Calculated properties

According to PET-MAD-S 1.6 (machine-learned potential), zinc-blende ZnS in F-43m, cubic (ε_[111] = +1%, uniaxial) has a mean lattice thermal conductivity at 300 K of 40.82 W/(m K), a lattice thermal conductivity across the c axis at 300 K of 42.16 W/(m K), a lattice thermal conductivity along the c axis at 300 K of 38.13 W/(m K) and a mean lattice thermal conductivity at 300 K with a single isotope of each element of 46.09 W/(m K). As measured, unstrained ZnS (F-43m) has a thermal conductivity of 27 W/(m K) (300 K). As measured, unstrained ZnS (cubic, F-43m) has a thermal conductivity of 0.27 W/(cm K) (300 K). At the PBE level, GaAlN2 in R3m shows a hole mass (harmonic mean over directions) of 0.476 m_e. According to LDA, ordered In0.25Al0.75As in P-43m, cubic has a hole mass (harmonic mean over directions) of 0.215 m_e. According to PBEsol, B2AsSb in R3m (+4.5% biaxial strain in the (11-20) plane) has a lowest optical phonon at the zone centre (negative if imaginary) of 111.2 cm⁻¹, a mean lattice thermal conductivity at 300 K of 178.5 W/(m K), a lattice thermal conductivity across the c axis at 300 K of 212.9 W/(m K), a lattice thermal conductivity along the c axis at 300 K of 109.7 W/(m K) and a mean lattice thermal conductivity at 300 K with a single isotope of each element of 221.7 W/(m K). At the r2SCAN level, Ti2InC MAX phase ((0001) biaxial strain, ε = +1%) shows a density of states within about 0.2 eV of the Fermi level of 0.294 states/eV per atom, an energy relative to the unstrained cell of 3.227 meV/atom and a mean in-plane stress, positive in tension of 3.378 GPa. At the PBEsol level, N2 V1 Zr1 in R-3m, rhombohedral shows a formation energy of -1.5 eV/atom. At the PBE level, C in Fd-3m shows a hole mass (harmonic mean over directions) of 0.345 m_e. In the lab, it shows a hole mass of 1.1 m_e (diamond, 300 K). At the PET-OMAD-S (machine-learned potential) level, Al3 Rh1 in Pm-3m, cubic shows a longitudinal speed of sound in a polycrystal of 6.161 km/s, a transverse speed of sound in a polycrystal of 3.066 km/s and an elastic Debye temperature of 422.7 K. At the PBEsol level, rock-salt lithium fluoride ((111) biaxial strain, ε = -2%) shows a lattice constant a of 3.961 Å, a density of 2.773 g/cm³, a mean distance to the nearest neighbour of 1.981 Å, a shortest distance from F to its first shell of neighbours of 1.981 Å, a longest distance from F to its first shell of neighbours of 1.981 Å and a strain normal to the (111) plane of 0.844 %. Experiment gives unstrained LiF (Fm-3m) a = 4.027 Å and a density of 2.638 g/cm³ (single crystal, 298 K). According to PBE, Cu1 S2 Sc1 in P3m1, trigonal has a volume of 18 Å³/atom. When it is measured, the volume is 18.40 Å³/atom (diffraction). According to rSCAN, wurtzite boron monophosphide ((11-20) biaxial strain, ε = -2.4%) has a volume of 11 Å³/atom. Experimentally, unstrained BP (F-43m) has a volume of 11.68 Å³/atom (diffraction). According to LDA, B4 Co6 Lu1 Y1 in P6/mmm, hexagonal has a formation energy of -0.6 eV/atom. According to PBE+D3(BJ), wurtzite CdS in P63mc has a shear modulus (Hill average) of 15.58 GPa, a Young's modulus (Hill average) of 42.87 GPa, an elastic constant C11 of 79.06 GPa, an elastic constant C12 of 49.23 GPa and an elastic constant C13 of 42.99 GPa. In the lab, CdS (P63mc) shows a shear modulus of 15 GPa (hexagonal, polycrystal, 293 K), a Young's modulus of 45 GPa, a C11 of 87 GPa (hexagonal, single crystal, 298 K), a C12 of 53.21 GPa (hexagonal, single crystal, 298 K) and a C13 of 46.38 GPa (hexagonal, single crystal). According to PBEsol, rock-salt hafnium(III) nitride in Fm-3m, cubic (at a pressure of 4.5 GPa) (remark: doubtful) has a resistivity at 300 K of 10 μΩ cm. Experiment gives HfN (Fm-3m) at ambient pressure a resistivity of 33 μΩ cm (295 K, handbook value). According to r2SCAN, zinc-blende gallium monophosphide in F-43m, cubic ((001) biaxial strain, ε = -0.75%) has a hole mass (harmonic mean over directions) of 0.227 m_e, an energy relative to the unstrained cell of 1.082 meV/atom and a mean in-plane stress, positive in tension of -1.154 GPa. As measured, unstrained GaP (F-43m) has a hole mass of 0.67 m_e (300 K). According to PBEsol, otavite (cadmium(II) carbonate) in R-3c, rhombohedral has a density of 4.988 g/cm³, a mean distance to the nearest neighbour of 1.493 Å, a lattice constant a of 4.952 Å, a lattice constant c of 16.22 Å and a mean distance from Cd to its 6 nearest neighbours of 2.296 Å. Experimentally, CdCO3 (R-3c) has a density of 5 g/cm³ (otavite) and a = 4.92, c = 16.295 Å (powder XRD). According to PBE, rock-salt RbF in Fm-3m (at 2 GPa) has an electron effective mass of 0.46 m_e. At the LDA level, CsCl-type YTl shows a bulk modulus of 70 GPa. At the WC level, Al2 Cu1 Rh1 in P4/mmm, tetragonal shows a density of states within about 0.2 eV of the Fermi level of 0.292 states/eV per atom and a mean Fermi velocity of 7.413 10⁵ m/s. According to PBEsol, Ca3 N1 Tl1 in Pm-3m, cubic has a formation energy of -0.7 eV/atom. According to PBE, ordered Sn0.25Si0.75 in P-4m2, tetragonal has an energy of mixing from Sn and Si in the Fd-3m structure of 122.2 meV/atom. According to PET-OMAD-S (machine-learned potential), C1 Hf1 Ru1 W1 in P-6m2, hexagonal has a bulk modulus of 249 GPa. According to PBEsol, Hf1 N4 Nb2 V1 in P-6m2, hexagonal has a volume of 10 Å³/atom. At the r2SCAN level, L12 ScGa3 in Pm-3m (-1.5% biaxial strain in the (111) plane) shows a density of states within about 0.2 eV of the Fermi level of 0.406 states/eV per atom, a Drude plasma energy (mean over directions) of 7.009 eV, a Drude plasma energy (in the basal plane) of 6.892 eV, a Drude plasma energy (along c) of 7.238 eV, a resistivity times mean free path, ρλ (mean over directions) of 9.391 10⁻¹⁶ Ω m² and a resistivity times mean free path, ρλ (in the basal plane) of 9.789 10⁻¹⁶ Ω m². At the PBEsol level, Pt2Al3 in P-3m1 (+0.5% uniaxial strain along [0001]) shows a volume of 16 Å³/atom. At the PBE+D3(BJ) level, ordered Mg0.5Hg0.5S in P-4m2, tetragonal shows a formation energy of -0.8 eV/atom. According to r2SCAN, AlB2-type zirconium boride ((11-20) biaxial strain, ε = -0.8%) has a lowest optical phonon at the zone centre (negative if imaginary) of 459.8 cm⁻¹, an electron-phonon coupling constant λ of 0.125 and an electrons' mean free path at 300 K of 49.43 nm. According to RPBE, Y2O3 in P-3m1 (on the lattice of La2O3) has a theoretical band gap of 3.7 eV. Experiment gives unstrained Y2O3 (Ia-3) a band gap of 5.6 eV (approximate). At the r2SCAN level, SnSb (tin antimonide) in Fm-3m, cubic (keeping the SnAs lattice) shows a theoretical band gap of 0.0 eV. Experiment gives unstrained SnSb (phase not stated) a band gap of 0 eV (a metal, no gap). At the WC level, hexagonal La2O3 in P-3m1 (-1.2% uniaxial strain along [0001]) shows an electron effective mass of 1.28 m_e. At the LDA level, K1 Li1 Se1 in P4/nmm, tetragonal (remark: without LO-TO splitting) shows a highest zone-center phonon of 386 cm-1. At the PBEsol level, half-Heusler LiAlGe shows a density of states within about 0.2 eV of the Fermi level of 0.031 states/eV per atom, a shear modulus (Hill average) of 52.30 GPa, a Young's modulus (Hill average) of 121.6 GPa, an elastic constant C11 of 121.2 GPa, an elastic constant C12 of 29.57 GPa and an elastic constant C44 of 57.16 GPa.